Zr8TiO (C2/m) / DFT (r2SCAN) / net magnetization: 0.00 Bohr magnetons per atom
RhOF (Pmmn) / r2SCAN+D4 / calculated density: 6.65 g/cm3
Re2CoOs4Ir (Amm2) / DFT (r2SCAN) / net magnetization: 0.00 Bohr magnetons per atom
Mn4O(CN2)3 (C2) / DFT (r2SCAN) / calculated density: 3.75 g/cm3 / energy relative to competing phases: 31 meV per atom / cohesive energy Ec: 5.32 eV per atom
LiLuTeSe (P-3m1) / r2SCAN+rVV10 / net magnetization: 0.00 Bohr magnetons per atom
trigonal elemental selenium (P3221) / DFT (PBE) / volume: 29.9 Å³/atom; vs expt.: volume 27.26 Å³/atom (diffraction)
Li2CuMn3N3 (Pmmn) / DFT (r2SCAN) / volume: 11.0 Å³/atom
MnU2O6 (C2/m) / r2SCAN+U / volume: 12.6 Å³/atom
ordered AgI0.8Br0.2 (Immm) / r2SCAN+rVV10 / calculated density: 6.92 g/cm3 / energy relative to competing phases: 12 meV per atom / cohesive energy Ec: 2.60 eV per atom
LiSiBO4 (P3121) / DFT (r2SCAN) / net magnetization: 0.00 Bohr magnetons per atom
Y2Co8Ni9 (R-3m) / DFT (r2SCAN) / volume: 12.4 Å³/atom
Mn2FeWO6 (R3) / DFT (r2SCAN) / maximum local moment m_max: 4.05 μB / magnetic polarization J: 0.42 T / energy of the lowest non-ferromagnetic order relative to the ferromagnetic state: -81 meV per magnetic atom
CePt4Al4 (Cmme) / DFT (r2SCAN) / maximum local moment m_max: 0.95 μB / magnetic polarization J: 0.00 T / spin polarization ratio at the Fermi energy (absolute value): 0.0 % / energy of the lowest non-ferromagnetic order relative to the ferromagnetic state: -16 meV per magnetic atom
ScTiVH7 (Cmcm) / DFT (r2SCAN) / volume: 6.9 Å³/atom
cesium hexafluoroaurate(V) (R-3) / hybrid DFT (HSE06) / calculated minimum direct band gap: 4.57 eV
indium oxide bromide (Pmmn) / optB86b-vdW / net magnetization: 0.00 Bohr magnetons per atom